Computed values

At the N12 level, HgPbS2 (P-4m2) (at 1 GPa) shows a volume of 29.5 Å³/atom.
At the r2SCAN+rVV10 level, Sn3TeS2Se3 (P3m1, No. 156) shows a volume of 26.2 Å³/atom.
At the PET-OMAD-S (machine-learned potential) level, Ta5Ge (Cmmm, No. 65) shows a volume of 17.1 Å³/atom.
According to PET-OMat-S (machine-learned potential), Sn2GeSi5 (P3m1, No. 156) has a volume of 24.4 Å³/atom.
At the LDA level, SnSi4Ge2C (Cm, No. 8) shows a volume of 18.6 Å³/atom.
At the LDA level, wurtzite InP (P63mc) shows a volume of 24.6 Å³/atom. Experimentally, InP (F-43m) has a volume of 25.03 Å³/atom (diffraction).
According to HSE06, Ni2Ga2Si (C2/m, No. 12) has a volume of 13.0 Å³/atom.
According to PBEsol, TiSi2-type TiGe2 (-1% biaxial strain in the (100) plane) has a volume of 15.3 Å³/atom. Experimentally, unstrained TiGe2 (Fddd) has a volume of 15.97 Å³/atom (diffraction).
At the vdW-DF2 level, AgInTe2 (I-42m) (+1% biaxial strain in the (110) plane) shows a volume of 40.7 Å³/atom. In experiments on unstrained AgInTe2 (I-42d), the volume is 33.02 Å³/atom (diffraction).
At the HSE06 level, gurimite (Ba3V2O8) shows a volume of 15.9 Å³/atom. As measured, Ba3V2O8 (R-3m) has a volume of 15.70 Å³/atom (diffraction).
According to PET-OMat-S (machine-learned potential), Ir2PdGe3 (P4/mmm, No. 123) has a volume of 15.3 Å³/atom.
According to r2SCAN, ScGaN2 (P3m1, No. 156) (-3% uniaxial strain along [1-100]) has a volume of 12.8 Å³/atom.
At the MACE-MPA-0 (machine-learned potential) level, PdPtAgGa (I4/mmm, No. 139) (-2% biaxial strain in the (001) plane) shows a volume of 15.6 Å³/atom.
According to PBEsol, Hf2TiNbGe2 (P-4m2, No. 115) has a volume of 17.5 Å³/atom.
According to PBEsol, SiC (I212121) has a volume of 10.9 Å³/atom. In the lab, SiC (R3m) shows a volume of 10.33 Å³/atom (diffraction).
At the HSE06 level, RhNiZn2 (I4/mmm) shows a volume of 12.7 Å³/atom.
According to optB88-vdW, Ag2AsS3 (Imm2, No. 44) has a volume of 22.8 Å³/atom.
According to MACE-MPA-0 (machine-learned potential), BaSrNi2Si2 (Imma, No. 74) (remark: doubtful: it relaxed to a cell whose proportions differ from the given one's by over 8%) has a volume of 25.5 Å³/atom.
At the vdW-DF3-opt2 level, lonsdaleite Ge (+2% uniaxial strain along [1-100]) shows a volume of 23.5 Å³/atom. In experiments on unstrained Ge (Fd-3m), the volume is 22.64 Å³/atom (298 K, diffraction).
According to HSE06, Sr2AlBiO6 (I4/m) has a volume of 12.4 Å³/atom.
At the SevenNet-0 (machine-learned potential) level, Mo3W2Ru (P4/mmm) shows a volume of 15.8 Å³/atom.
According to rMS-RPBEl, Cs2Al2As2S (C2/m) has a volume of 31.7 Å³/atom.
At the r2SCAN+rVV10 level, SnO (Pmn21) (+2% biaxial strain in the (001) plane) shows a volume of 19.2 Å³/atom. As measured, unstrained SnO (P4/nmm) has a volume of 17.48 Å³/atom (diffraction).
According to LDA, K2AuCuTe2 (C2/m, No. 12) has a volume of 32.3 Å³/atom.